Calculated properties

Compound & Space group & System & Method & Remark & Result & experiment \\
\hline
tetragonal perovskite barium titanate & - & - & DFT (LDA) & - & volume 12.4 Å³/atom & volume 12.85 Å³/atom (diffraction) \\
orthorhombic TaFeP & Pnma & - & DFT (PBEsol) & - & volume 12.4 Å³/atom & - \\
monoclinic NiCu$_6$ & C2/m & - & DFT (PBEsol) & - & lowest optical phonon at the zone centre (negative if imaginary) 114.3 cm⁻¹ & - \\
orthorhombic In$_5$PAs$_4$ & Imm2 & - & LAK & - & hole mass (harmonic mean over directions) 0.132 m_e & - \\
monoclinic Ga$_2$ClBr$_5$ & Pm & - & rev-vdW-DF2 & - & calculated smallest direct gap 2.975 eV & - \\
orthorhombic BaSrZr$_2$O$_6$ & Imm2 & +1% uniaxial strain along [100] & DFT (PBEsol) & - & volume 14.2 Å³/atom & - \\
tetragonal V$_4$NbGa$_3$ & I4/mmm & - & DFT (PBEsol) & - & volume 14.0 Å³/atom & - \\
rhombohedral Au$_2$AgIn$_2$Sn & R3m & - & DFT (r2SCAN) & - & volume 23.1 Å³/atom & - \\
tetragonal SrMnGe & P4/nmm & - & DFT (PBEsol) & - & volume 23.7 Å³/atom & volume 24.26 Å³/atom (diffraction) \\
orthorhombic HfTi$_2$Pt$_4$Sb$_4$ & Aem2 & - & DFT (PBEsol) & doubtful: it relaxed to a cell whose proportions differ from the given one's by over 8% & mean electron mass 0.93 m_e & - \\
MgMn2O4 & R3m & - & DFT (r2SCAN) & not the ground state & energy of formation -2.37 eV/atom & - \\
2H-tantalum disulfide & - & - & PET-OMat-S (machine-learned potential) & doubtful: it includes the strain energy of another functional's geometry & energy of formation -1.05 eV/atom & formation enthalpy -354 kJ/mol (powder, Kubaschewski's thermochemical tables) \\